CoAg2Cu2Al5 (Cm)
functional: PET-OMat-S (machine-learned potential)
min. optical phonon freq. at Γ (imag. as negative): 71.01 cm^-1

Bi2Lu2Cs2S (I4/mmm)
functional: PET-MAD-S 1.6 (machine-learned potential)
formation energy from the elements: -1.19 eV/atom

Ba5Se2I6 (C2/m)
functional: r2SCAN+rVV10
computed Eg (direct): 2.421 eV

Sc2SnTe4 (I-4m2)
functional: HSEsol
computed electronic band gap: 0.72 eV

C6H6N2OS2 (P21)
functional: HSE06+D3(BJ)
V/N: 11.3 A^3/atom
expt.: volume 11.79 Å³/atom (203 K, diffraction)

ordered K0.4Na0.6Br (C2/m)
functional: DFT-r2SCAN
V/N: 30.7 A^3/atom

CoRh5 (P4/mmm), ε_[001] = -1%, uniaxial
functional: PBEsol+DMFT
computed electronic band gap: 0.00 eV

CrKTeO6 (P312), at a pressure of 5 GPa
functional: MACE-MPA-0+D3(BJ) (machine-learned potential)
V/N: 13.9 A^3/atom

InCeOSe2 (P4/nmm)
functional: MACE-MPA-0 (machine-learned potential)
bulk modulus B: 61 GPa

ordered Si0.375Ge0.625O2 (P1), at a pressure of 6 GPa
functional: DFT-HSE06
remark: doubtful
hole effective mass mh* harmonically averaged over directions: 3.949 m_e

Al3Co6MoHf2 (P4/mmm), ε_biax = +3.6% in the (001) plane
functional: DFT-PBEsol
DOS within ~0.4 eV of EF: 0.742 states/eV per atom
spin polarisation of the electronic states near the Fermi level: 1.41 %
largest on-site spin moment: 1.089 Bohr magnetons
average in-plane stress (tensile positive): 8.606 GPa

USbAsO6, freestanding sheet, in-plane εxx = εyy = +2%
functional: DFT-HSE06
remark: doubtful
ionization potential: 6.99 eV